First-principles data

Mg(OH)2·H2O (#9) / r²SCAN / net magnetization 0.0 μB/atom
CuCr2O4(SO4)2 (#2) / r²SCAN / volume 13 Å³ per atom
CsLu5Se8 (C2/m), start: r²SCAN / G0W0@r²SCAN / smallest vertical quasi-particle gap at the G₀W₀ level with an r²SCAN reference 3.15 eV / difference between the direct and fundamental band gaps (G0W0 from r2SCAN) 0.19 eV
Cs3Mo2Cl9 (#160) / r²SCAN+U / volume 31 Å³ per atom; vs measured: Cs3Mo2Cl9 (P63/mmc): volume 29.37 Å³/atom (diffraction)
Ta2ReCo (#225) / r²SCAN / enthalpy of formation -0.3 eV per atom
MgHPO3·H2O (#31) / GGA-PBE / enthalpy of formation -1.7 eV per atom
Tl3CoCl6 (#14) / r²SCAN+U / computed energy gap 0.0 eV
BaSrTa2O7 (#71) / r²SCAN / net magnetization 0.0 μB/atom
Mo4O11 (Pc) / r²SCAN+U / enthalpy of formation -1.9 eV per atom; vs measured: Mo4O11 (mP60, P21/c): formation enthalpy -2834 kJ/mol, or -1.9579 eV/atom (single crystal, 298.15 K, derived from peritectic phase equilibrium)
AlPO4 (aluminum phosphate) (#173) / r²SCAN / enthalpy of formation -2.8 eV per atom; vs measured: AlPO4 (phase not stated): formation enthalpy -1733.8 kJ/mol (single crystal, 298 K)
U2PN5 (Cmc21) / r²SCAN / volume 12 Å³ per atom
AlTaO4 (aluminum tantalate) (#14) / r²SCAN / volume 10 Å³ per atom; vs measured: AlTaO4 (C2/m): volume 11.73 Å³/atom (diffraction)
Sr2VSiO6 (Fm-3m) / r²SCAN (remark: the magnetic order is undecided) / net magnetization 0.1 μB/atom
Hf3Al2 (P42/mnm) / r²SCAN / crystallographic density Dx 10.00 g/cc / energy relative to competing phases 37 meV per atom / E_coh 5.63 eV per atom / N(EF) 0.91 per eV per atom; vs measured: density 9.941 g/cm³ (X-ray)
W2SeSI2 (#44) / optB86b-vdW / net magnetization 0.0 μB/atom
Gd2Co7 (#166) / r²SCAN / net magnetization 0.5 μB/atom; vs measured: Gd2Co7 (phase not stated): saturation moment per atom 0.267 μB
CaBiO2I (#65) / HSE06 / computed energy gap 3.4 eV
rutile iron dioxide, spin polarisation off / r²SCAN / volume 9 Å³ per atom; vs measured: FeO2 (P1): volume 14.21 Å³/atom (diffraction)
Th3HfO8 (#65) / r²SCAN / enthalpy of formation -4.0 eV per atom
InTcO4 (#88) / DD-r²SCANH with spin-orbit coupling / DD-r²SCANH direct–fundamental gap difference Eg,dir − Eg 0.14 eV
SrNiSbH (#62) / r²SCAN / net magnetization 0.0 μB/atom
Sm7Hg6Si2 (Cmmm) / r²SCAN / enthalpy of formation -0.6 eV per atom
TiNbFe4 (F-43m), double counting: fixed, kelvin: 600 / PBEsol+DMFT at 600 K with a fixed double counting, paramagnetic / paramagnetic DMFT band gap 0.0 eV / DFT+DMFT mass enhancement factor 1.9 / γ_DMFT per f.u. 53.1 mJ/(mol K²) / maximum persistent local moment μ_loc (one Cartesian component, paramagnetic DMFT) 0.8 μ_B / maximum DMFT instantaneous local moment √⟨m_z²⟩ 1.98 μ_B
V2Pt (#139) / r²SCAN / maximum local magnetic moment 0.69 μ_B / saturation magnetization 0.00 T / absolute spin polarisation at the Fermi level 0.0 % / energy of the lowest non-ferromagnetic order relative to the ferromagnetic state -1 meV per magnetic atom
Rb2HgF4 (I4/mmm) / r²SCAN / crystallographic density Dx 5.15 g/cc / energy relative to competing phases 6 meV per atom / E_coh 3.16 eV per atom
Mo2CdAs2 (R-3) / r²SCAN+rVV10 / crystallographic density Dx 7.41 g/cc / E_coh 3.99 eV per atom / N(EF) 0.303 per eV per atom
BiTeCl (bismuth tellurochloride) (#186) / HSE06+D3 / net magnetization 0.0 μB/atom
TiH (titanium monohydride) (#225) / r²SCAN / enthalpy of formation -0.4 eV per atom
VBO4 (#141) / r²SCAN / crystallographic density Dx 4.39 g/cc / energy relative to competing phases 163 meV per atom / E_coh 6.01 eV per atom
Ca2Mn5Al3 (#139) / r²SCAN / enthalpy of formation -0.2 eV per atom
LaMn2SiC (#63) / r²SCAN / maximum local magnetic moment 2.59 μ_B / saturation magnetization 0.00 T / absolute spin polarisation at the Fermi level 0.0 % / energy of the lowest non-ferromagnetic order relative to the ferromagnetic state -111 meV per magnetic atom
MnCuGe (#129) / r²SCAN / maximum local magnetic moment 3.73 μ_B / saturation magnetization 0.00 T / absolute spin polarisation at the Fermi level 0.0 % / energy of the lowest non-ferromagnetic order relative to the ferromagnetic state -40.2 meV per magnetic atom